According to r2SCAN, FeNi (No. 131) (initial space group P42/mmc) has a volume of 11.2 Å³/atom. When FeNi (P4/mmm) is measured, the volume is 11.49 Å³/atom (diffraction).

According to PBEsol, CoFe₅Ni₂Pd₂ (No. 123) (-2% (001) biaxial strain) has a volume of 11.6 Å³/atom.

According to r2SCAN, Pb4Ga4GeS12 (P-421c) (+3.6% biaxial strain in the (001) plane) has a volume of 25.3 Å³/atom. In experiments on unstrained Pb4Ga4GeS12 (P-421c), the volume is 23.43 Å³/atom (293 K, diffraction).

At the PET-OMat-S (machine-learned potential) level, CrIr₇ (No. 225) (+1.5% (111) biaxial strain) shows a volume of 14.6 Å³/atom.

According to PBEsol, Br₄Rb₂S (No. 139) has a volume of 36.4 Å³/atom.

According to r2SCAN, Al4SnSiTe2 (I-4) has a volume of 28.3 Å³/atom.

At the SCAN+rVV10 level, Bi₂Hf₄InZr₂ (No. 38) shows a volume of 22.5 Å³/atom.

At the PET-OMAD-S (machine-learned potential) level, NbO₅Ta (No. 6) shows a volume of 13.8 Å³/atom.

According to r2SCAN, Au₃Ca₂Ga₄Ni (No. 115) (+3.6% (100) biaxial strain) has a volume of 19.6 Å³/atom.

According to rev-vdW-DF2, ordered SnS₀.₆Se₁.₂Te₀.₂ (No. 156) has a volume of 25.8 Å³/atom.

According to SevenNet-0 (machine-learned potential), Al₄Co₂NiRu (No. 123) (+2.4% (100) biaxial strain) has a volume of 12.5 Å³/atom.

According to MACE-MPA-0 (machine-learned potential), Ca2IrZnO6 (R3) has a volume of 12.3 Å³/atom.